Ge2TeSe (Pmc2_1, no. 26), biaxially strained by -1.2% in the (001) plane by rVV10 (remark: without LO-TO splitting) -> highest optical phonon frequency at Γ 191 1/cm
FeCoW2O8 (P2, no. 3) by MACE-MPA-0 (machine-learned potential) (remark: without LO-TO splitting) -> highest optical phonon frequency at Γ 820 1/cm
FePd (R-3m, no. 166) by PET-OMat-S (machine-learned potential) (remark: without LO-TO splitting) -> highest optical phonon frequency at Γ 237 1/cm
InLi7O4 (C2/m, no. 12) by SevenNet-l3i5 (machine-learned potential) (remark: without LO-TO splitting) -> highest optical phonon frequency at Γ 809 1/cm
V2CuAl (P3m1, no. 156) by SevenNet-0 (machine-learned potential) (remark: without LO-TO splitting) -> highest optical phonon frequency at Γ 301 1/cm
Ga4PAsSb2 (Cm) by MACE-MPA-0 (machine-learned potential) (remark: without LO-TO splitting) -> highest optical phonon frequency at Γ 329 1/cm
Ge6SiO8 (P63mc) by SevenNet-l3i5 (machine-learned potential) (remark: without LO-TO splitting) -> highest optical phonon frequency at Γ 811 1/cm
rocksalt TaC (Fm-3m, no. 225) by r2SCAN+rVV10 (remark: without LO-TO splitting) -> highest optical phonon frequency at Γ 541 1/cm
LaAl2Ge2 (P-3m1, no. 164), biaxially strained by -0.75% in the (0001) plane by DFT (PBEsol) (remark: without LO-TO splitting) -> highest optical phonon frequency at Γ 301 1/cm
WGeSi (P4mm) by MACE-MPA-0 (machine-learned potential) (remark: without LO-TO splitting) -> highest optical phonon frequency at Γ 395 1/cm
wurtzite GeC by DFT (PBEsol) (remark: without LO-TO splitting) -> highest optical phonon frequency at Γ 754 1/cm
InScAl2N4 (Pmm2, no. 25) by PET-OMAD-S (machine-learned potential) (remark: without LO-TO splitting) -> highest optical phonon frequency at Γ 703 1/cm
tungstenite (WS2) (P6_3/mmc, no. 194) by optB88-vdW (remark: without LO-TO splitting) -> highest optical phonon frequency at Γ 423 1/cm; vs lab value: highest zone-centre phonon 438 cm⁻¹ (at 300 K, by infrared reflectance, on a pressed pellet)
Cd4S3Se (Pm, no. 6) by DFT (PBEsol) (remark: without LO-TO splitting) -> highest optical phonon frequency at Γ 291 1/cm
PbSnSTe (Pmm2, no. 25) by MACE-MPA-0 (machine-learned potential) (remark: without LO-TO splitting) -> highest optical phonon frequency at Γ 177 1/cm
rock-salt LaS (Fm-3m) by DFT (PBE) (remark: without LO-TO splitting) -> highest optical phonon frequency at Γ 252 1/cm
Mg2ZnO3 (P-3m1, no. 164) by DFT (PBEsol) (remark: without LO-TO splitting) -> highest optical phonon frequency at Γ 611 1/cm
antifluorite Na2O, [111] axis strained uniaxially by -1.2% by DFT (PBE) (remark: without LO-TO splitting) -> highest optical phonon frequency at Γ 283 1/cm
TaNbSb2O10 (Pm, no. 6) by PET-OMat-S+D3(BJ) (machine-learned potential) (remark: without LO-TO splitting) -> highest optical phonon frequency at Γ 955 1/cm
AuCu2AsS4 (P-42m, no. 111) by PET-MAD-S 1.6 (machine-learned potential) (remark: without LO-TO splitting) -> highest optical phonon frequency at Γ 316 1/cm
NaNbS2 (P63/mmc), -0.75% biaxial strain in the (0001) plane by DFT (PBE) (remark: without LO-TO splitting) -> highest optical phonon frequency at Γ 411 1/cm
rocksalt ScSe (Fm-3m, no. 225), [111] axis strained uniaxially by +1.6% by MACE-MPA-0 (machine-learned potential) (remark: without LO-TO splitting) -> highest optical phonon frequency at Γ 192 1/cm
SbFeO3 (R3c, no. 161) by PET-OMat-S (machine-learned potential) (remark: without LO-TO splitting) -> highest optical phonon frequency at Γ 674 1/cm
InAlN2 (P3m1, no. 156) by r2SCAN+D3(BJ) (remark: without LO-TO splitting) -> highest optical phonon frequency at Γ 733 1/cm